## ordered OsGe0.25Sn0.75 [R3, no. 146]
AM05 results
formation energy per atom: 0.3 eV per atom

## nickel monosilicide (NiSi) [Pmmn, no. 59]
SevenNet-l3i5 (machine-learned potential) results
remark: doubtful: it relaxed to a cell whose proportions differ from the given one's by over 8%
formation energy per atom: -0.5 eV per atom
lab value: NiSi (Pnma): formation enthalpy -85.3 kJ/mol (298 K)

## ordered In0.5Ga0.5AlO3 [Cm, no. 8]
GGA-PBEsol results
formation energy per atom: -2.4 eV per atom

## WRh3 [P63/mmc, no. 194]
BLYP results
remark: doubtful: it includes the strain energy of another functional's geometry
formation energy per atom: -0.2 eV per atom

## bridgmanite (MgSiO3) [Pnma]
PBE+D3(BJ) results
remark: doubtful: it includes the strain energy of another functional's geometry
formation energy per atom: -2.8 eV per atom
lab value: formation enthalpy -1450 kJ/mol (perovskite, 298 K)

## Sr2TiSnO6 [P4/mmm, no. 123]
MACE-MPA-0 (machine-learned potential) results
formation energy per atom: -2.8 eV per atom

## Ti8V2C3N3 [P3m1, no. 156]
GGA-PBE results
formation energy per atom: -1.0 eV per atom

## AlBNP [P3m1, no. 156]
GGA-PBE results
formation energy per atom: -0.8 eV per atom

## yttrium niobate (YNbO4) [P21, no. 4]
GGA-PBE results
formation energy per atom: -3.1 eV per atom

## ordered Sc3Mg0.5Cd0.5C [Fm-3m, no. 225]
GGA-PBE results
remark: doubtful: it includes the strain energy of another functional's geometry
formation energy per atom: -0.4 eV per atom

## Ta2NbVO10 [Pm]
GGA-PBEsol results
formation energy per atom: -2.6 eV per atom

## ordered Cd0.5Hg0.5S0.25Se0.75 [Pm, no. 6]
GGA-PBEsol results
formation energy per atom: -0.4 eV per atom

## ordered Al0.75Ga0.25Sb0.25As0.75 [R3m, no. 160]
PET-OMat-S (machine-learned potential) results
formation energy per atom: -0.3 eV per atom

## magnesium titanate (MgTiO3) [R32, no. 155]
GGA-PBE results
remark: doubtful: it includes the strain energy of another functional's geometry
formation energy per atom: -2.9 eV per atom
lab value: MgTiO3 (R-3): formation enthalpy -1572 kJ/mol, or -3.258 eV/atom (powder, 298 K, quoted from thermochemical tables)

## GeSiO4 [Cmmm]
SCAN results
remark: doubtful: it includes the strain energy of another functional's geometry
formation energy per atom: -2.4 eV per atom

## Ta3Mo5 [Im-3m, no. 229]
LDA results
formation energy per atom: -0.2 eV per atom